DFT results

When iron digermanide [Fmmm, #69] (+2% isotropic strain within the (001) plane) is calculated with DFT-PBEsol, the volume is 14.2 Å³ per atom.

When alpha-PbF2 [Pnma] is calculated with SevenNet-0 (machine-learned potential), the volume is 16.8 Å³ per atom. When it is measured, the volume is 15.91 Å³/atom (diffraction).

When ordered AsTa<sub>0.5</sub>Nb<sub>0.5</sub>O<sub>4</sub> [Pm, #6] is calculated with SevenNet-0 (machine-learned potential), the volume is 14.0 Å³ per atom.

When FeB-type titanium monosilicide (-1.2% isotropic strain within the (100) plane) is calculated with DFT-PBE, the volume is 14.7 Å³ per atom.

We ran DFT (LDA) on carobbiite (potassium fluoride) and found that its volume is 17.1 Å³ per atom. Experimentally, it has a volume of 19.11 Å³/atom (diffraction).

When Sr2CoVO6 [P4/mmm] (at 16 GPa) is calculated with DFT-PBEsol, the volume is 10.1 Å³ per atom.

We ran DFT-PBE on Ni<sub>2</sub>HfCaC<sub>2</sub> [P-4m2, #115] and found that its volume is 14.6 Å³ per atom.

When TaNb3C2N2 [Pm] is calculated with MACE-MPA-0 (machine-learned potential), the volume is 11.3 Å³ per atom.

When TiPbN<sub>2</sub> [R-3m, #166] (pressurized to 6 GPa) is calculated with PET-OMat-S (machine-learned potential), the volume is 12.8 Å³ per atom.

We ran PET-OMAD-S (machine-learned potential) on VZr<sub>3</sub>Hf<sub>2</sub>N<sub>6</sub> [P3m1, #156] and found that its volume is 11.0 Å³ per atom.

We ran DFT-PBE on In<sub>2</sub>GeSiO<sub>7</sub> [Cm, #8] (-2.4% isotropic strain within the (010) plane) and found that its volume is 12.6 Å³ per atom.

When AlFeLa<sub>2</sub>O<sub>6</sub> [P4/mmm, #123] (pressurized to 12 GPa) is calculated with DFT-PBE, the volume is 10.6 Å³ per atom.

When AlScBi<sub>2</sub>O<sub>6</sub> [P4/mmm, #123] (pressurized to 4 GPa) is calculated with PW91, the volume is 12.0 Å³ per atom.

We ran SevenNet-0 (machine-learned potential) on magnesium titanate [I4/mcm, #140] and found that its volume is 10.7 Å³ per atom. Experimentally, MgTiO3 (R-3) has a volume of 10.25 Å³/atom (diffraction).

When VNaO<sub>2</sub> [C2/m, #12] is calculated with PET-OMat-S (machine-learned potential), the volume is 11.1 Å³ per atom.

When PbTiSr<sub>2</sub>O<sub>6</sub> [P4/mmm, #123] is calculated with DFT-PBEsol, the volume is 13.4 Å³ per atom.

When ordered Zr<sub>0.25</sub>Ti<sub>0.75</sub>O<sub>2</sub> [Cm, #8] (+2.4% isotropic strain within the (100) plane) is calculated with rigid-ion Morse (force field), the volume is 13.2 Å³ per atom.

We ran MACE-MPA-0 (machine-learned potential) on GeFe<sub>2</sub>O<sub>4</sub> [Fd-3m, #227] and found that its volume is 11.3 Å³ per atom. In experiments on it, the volume is 10.63 Å³/atom (diffraction).

When Ge3N2P2 [P21/m] is calculated with DFT (LDA), the volume is 16.1 Å³ per atom.

We ran DFT (LDA) on Hf3SnO8 [Amm2] (+3.6% biaxial strain in the (001) plane) and found that its volume is 11.3 Å³ per atom.

We ran DFT-PBE on Cr<sub>3</sub>BC<sub>2</sub> [P6<sub>3</sub>mc, #186] and found that its volume is 9.5 Å³ per atom.

When CsCl-type cobalt aluminide (pressurized to 5 GPa) is calculated with BLYP, the volume is 11.8 Å³ per atom.

When cadmium metaarsenate [P-31m, #162] is calculated with DFT-PBEsol, the volume is 11.2 Å³ per atom. In experiments on CdAs2O6 (P-31m), the volume is 10.91 Å³/atom (293 K, diffraction).

When IrCo2NiSi4 [Pm] is calculated with DFT-PBEsol, the volume is 12.1 Å³ per atom.